Computed values

| crystal | symmetry | method | remark | volume [Å³ per atom] | experiment |
|---|---|---|---|---|---|
| CdZn2S3 | Imm2 | r2SCAN+D4 | - | 21 | - |
| CaPdAlSi<sub>2</sub> | I-4m2, #119 | r2SCAN meta-GGA | - | 18 | - |
| Ba<sub>4</sub>Zn<sub>2</sub>BiSb<sub>3</sub> | Cm, #8 | HSE06 hybrid DFT | - | 37 | - |
| ordered ZnS<sub>0.6</sub>Se<sub>0.4</sub> | Imm2, #44 | MACE-MPA-0 (machine-learned potential) | - | 22 | - |
| BaZn2Al5 | Immm | r2SCAN meta-GGA | - | 20 | - |
| BaSrZnBi<sub>2</sub> | Cmc2<sub>1</sub>, #36 | PET-OMat-S+D3(BJ) (machine-learned potential) | - | 35 | - |
| Eu<sub>5</sub>Pd<sub>2</sub> | C2/c, #15 | GGA-PBEsol | - | 29 | - |
| ordered Cd<sub>0.5</sub>Zn<sub>0.5</sub>S | Pmc2<sub>1</sub>, #26 | HSE06 hybrid DFT | - | 23 | - |
| ordered K<sub>0.5</sub>Rb<sub>0.5</sub>UO<sub>3</sub> | Fm-3m, #225 | HSE06 hybrid DFT | - | 16 | - |
| Be4SbAsN6 | Cm | GGA-PBEsol | - | 9 | - |
| Sc<sub>4</sub>BiSbS<sub>2</sub> | C2/c, #15 | HSE06 hybrid DFT | - | 22 | - |
| Mg<sub>2</sub>Y<sub>4</sub>MnCrB<sub>2</sub> | I4/mmm, #139 | GGA-PBEsol | - | 21 | - |
| ordered Mn<sub>3</sub>Ge<sub>0.5</sub>Sn<sub>0.5</sub> | Pm-3, #200 | SevenNet-0 (machine-learned potential) | - | 13 | - |
| In<sub>2</sub>CrAlO<sub>6</sub> | R3, #146 | r2SCAN meta-GGA | - | 11 | - |
| α-ZrNI | Pmmn | PET-MAD-S 1.6+D3(BJ) (machine-learned potential) | - | 24 | - |
| ordered ZnGa<sub>1.5</sub>Al<sub>0.25</sub>In<sub>1.25</sub> | C2/m, #12 | MACE-MPA-0 (machine-learned potential) | - | 21 | - |
| Sr<sub>2</sub>CaCr<sub>3</sub>Ni<sub>3</sub>P<sub>6</sub> | F222, #22 | MACE-MPA-0 (machine-learned potential) | - | 17 | - |
| Cs<sub>3</sub>K<sub>2</sub>AuBi<sub>2</sub> | C2/m, #12 | GGA-PBEsol | - | 42 | - |
| AgCu2Zn3 | P4/mmm | SevenNet-l3i5 (machine-learned potential) | doubtful: it relaxed to a cell whose proportions differ from the given one's by over 8% | 14 | - |
| ZrSnO<sub>4</sub> | I-4m2, #119 | MACE-MPA-0 (machine-learned potential) | - | 15 | - |
| SrW<sub>2</sub>O<sub>6</sub> | C2/m, #12 | HSE06 hybrid DFT | - | 14 | - |
| Lu<sub>3</sub>Te<sub>2</sub>SeH<sub>3</sub> | R32, #155 | PBEsol+D3(BJ) | - | 16 | - |
| V2WSi6 | C222 | HSE06 hybrid DFT | - | 13 | - |
| HgTl | Pm-3m | r2SCAN+SOC | - | 27 | volume 25.64 Å³/atom (diffraction) |
| ordered W<sub>0.6</sub>Mo<sub>0.4</sub>Ge<sub>0.4</sub>Si<sub>1.6</sub> | C2/m, #12 | r2SCAN+D3(BJ)+SOC | - | 14 | - |
| Sc<sub>2</sub>Zn | Pnma, #62 | PET-OMAD-S (machine-learned potential) | - | 20 | - |
| Ca3La4 | I4/mmm | MACE-MPA-0 (machine-learned potential) | - | 39 | - |
| caesium silver bismuth chloride (Cs<sub>2</sub>AgBiCl<sub>6</sub>) | I4/m, #87 | GGA-PBEsol | - | 30 | Cs2AgBiCl6 (Fm-3m): volume 31.43 Å³/atom (293 K, diffraction) |
| TiNiAs | Pnma | SevenNet-l3i5 (machine-learned potential) | - | 14 | - |
| Pt<sub>5</sub>Ge<sub>2</sub> | C2/c, #15 | r2SCAN meta-GGA | - | 16 | - |
| SnTiNb<sub>2</sub>S<sub>8</sub> | C2, #5 | r2SCAN+D3(BJ) | - | 21 | - |
| Cu<sub>3</sub>AgAl<sub>4</sub>O<sub>8</sub> | R-3m, #166 | r2SCAN meta-GGA | - | 10 | - |